{"compound": "orthorhombic WNb", "space_group": "Cmm2", "method": "DFT (PBEsol)", "density of states N(E) averaged over approximately E_F ± 0.2 eV [states/eV per atom]": 0.644}
{"compound": "tetragonal Y3MnO", "space_group": "P4/mbm", "method": "DFT (PBEsol)", "density of states N(E) averaged over approximately E_F ± 0.2 eV [states/eV per atom]": 0.941, "DOS spin polarization near E_F [%]": -23.45, "G_Hill [GPa]": 45.41, "Young's modulus (Voigt–Reuss–Hill average) [GPa]": 113.9, "elastic tensor component C11 [GPa]": 144.6, "elastic tensor component C12 [GPa]": 42.16}
{"compound": "trigonal Pd5Co2SiGe3", "space_group": "P3m1", "method": "v2-sregTM", "density of states N(E) averaged over approximately E_F ± 0.4 eV [states/eV per atom]": 0.563}
{"compound": "MgSb2O6", "space_group": "P-421m", "method": "B1WC", "calculated lowest direct band-gap energy E_dir [eV]": 1.599, "measured": "MgSb2O6 (P42/mnm): optical gap 4.3 eV (powder, optical)"}